MACE-MPA-0 (machine-learned potential) predicts that A15 Ti3Ir has a volume per atom of 15 Å^3/atom. In the lab, it shows a volume of 15.71 Å³/atom (diffraction).
PBE predicts that hexagonal close-packed Ti has a unit cell dimension a of 2.933 angstrom, a lattice constant c of 4.643 angstrom, a density of 4.596 g/cm3 and a mean NN distance of 2.873 angstrom. As measured, it has a = 2.95, c = 4.683 Å (α, hcp) and a density of 4.51 g/cm³ (hex).
LDA predicts that Sc6HgAlC2 (space group P4/mmm) (-1.5% biaxial strain in the (001) plane) has a D(E) averaged from about 0.2 eV below to about 0.2 eV above EF of 0.707 states/eV per atom.
PBE+D3(BJ) gives ordered MoSSe0.75Te0.25 (space group No. 156) ((0001) plane strained biaxially by +2.25%) a calculated Eg of 0.0 eV.
PBEsol gives rhombohedral BiAlO3 (space group No. 161) (pressure: 10 GPa) a volume per atom of 10 Å^3/atom.
r2SCAN gives Cd5ZnSe6 (space group No. 12) a density of 6.696 g/cm3, a mean NN distance of 2.683 angstrom, a unit cell dimension a of 20.82 angstrom, a lattice parameter b of 4.007 angstrom, a lattice constant c of 6.935 angstrom and an interaxial angle β in the conventional cell of 109.2 degrees.
MACE-MPA-0 (machine-learned potential) gives La3Ti2AlO9 (space group No. 164) a volume per atom of 12 Å^3/atom.
rVV10 gives CuH4VO4 (space group No. 2) (remark: doubtful) a lattice parameter b of 5.262 angstrom and a lattice constant c of 6.438 angstrom.